Computed values

[r2SCAN+D3(BJ)-ATM] LuCuO2 (space group P63/mmc) (remark: doubtful): hole effective mass (harmonic mean over directions) = 4.618 m₀
[PBEsol] Mg2AsSbO6 (space group R-3): mean clamped-ion dielectric constant = 5.295, static refractive index n(0) averaged over directions = 2.301, linear birefringence (e-ray index minus o-ray index) = 0.218
[PBEsol] Zr2Cu2GaAl (space group P-6m2), at the lattice parameters of Zr2Pt2GaAl: ρλ along the c-axis = 4.311 10⁻¹⁶ Ω m²
[r2SCAN] NaCa2InBr6 (space group R3): static ε_r = 9.3
[PBEsol] Ca2BN2H (space group R-3m): ΔE_f = -1.04 eV/atom
[r2SCAN] NbAl7 (space group P2/m): mass density = 3.616 g/cm3, ⟨d_NN⟩ = 2.767 Å, cell parameter a = 4.921 Å, b-axis length = 2.884 Å, unit-cell edge length c = 9.224 Å, conventional-cell β = 98.74 degrees
[SevenNet-0 (machine-learned potential)] Sn3Ge2C (space group I-4m2) (remark: doubtful: it relaxed to a cell whose proportions differ from the given one's by over 8%): atomic volume = 24.4 A^3/atom
[HSE06] ReFePt (space group P3m1) (remark: not the ground state; doubtful): ΔE_f = 0.00 eV/atom
[r2SCAN-L] Mg2Cd3S4Se (space group Imm2), +0.75% equibiaxial strain in (001): calculated E_g^dir = 1.910 eV
[r2SCAN] YbNi4Cd (space group F-43m): lowest optical phonon frequency at Γ (imaginary shown as negative) = 126.0 1/cm
[SevenNet-l3i5 (machine-learned potential)] SbB3P2As2 (space group P3m1) (remark: without LO-TO splitting): highest-frequency Γ mode without LO–TO splitting = 730 1/cm
[PBEsol] Ge3Sn2C3 (space group Fmm2) (remark: without LO-TO splitting): highest-frequency Γ mode without LO–TO splitting = 612 1/cm
[r2SCAN+rVV10] CaIn2Cl4 (space group C2/m): atomic volume = 29.9 A^3/atom
[PBEsol] WMoCrC3 (space group P-6): bulk elastic modulus = 374 GPa
[r2SCAN] Ru3CdAl4 (space group Pmmm): near-Fermi-level density of states (DOS, window half-width ≈ 0.2 eV) = 0.290 states/eV per atom
[HSE06] BaRuCoAs2 (space group I-4m2): near-Fermi-level density of states (DOS, window half-width ≈ 0.2 eV) = 0.310 states/eV per atom, modulus of rigidity (Hill average) = 51.35 GPa, Young's modulus (Voigt–Reuss–Hill average) = 128.8 GPa, c11 = 186.8 GPa, c12 = 50.28 GPa, c13 = 55.55 GPa
[HSE06] Sr3CaS4 (space group P4/mmm): atomic volume = 26.5 A^3/atom
[r2SCAN] Be2Si2N3Sb (space group C2): lowest optical phonon frequency at Γ (imaginary shown as negative) = 144.4 1/cm, mean clamped-ion dielectric constant = 6.175, static refractive index n(0) averaged over directions = 2.485
[r2SCAN] Ba2SrHf2O7 (space group I4/mmm): ΔE_f = -3.51 eV/atom
[r2SCAN] AgIr2Cu (space group P4/mmm): product of resistivity and electron mean free path in the ab plane = 4.301 10⁻¹⁶ Ω m², ρλ along the c-axis = 10.99 10⁻¹⁶ Ω m²
[PET-OMat-S (machine-learned potential)] GdAsO4 (space group I41/amd) (remark: without LO-TO splitting): highest-frequency Γ mode without LO–TO splitting = 827 1/cm [experiment: highest zone-centre phonon = 887 cm⁻¹ (polarised Raman)]
[LAK] BiTaO4 (space group I41/amd) (remark: doubtful: it includes the strain energy of another functional's geometry): ΔE_f = -2.37 eV/atom
[PBEsol] Fr4ZnAsP (space group R3m): calculated energy gap = 0.29 eV
[HSE06] SrSc2HfO6 (space group P-3m1): calculated E_g^dir = 4.878 eV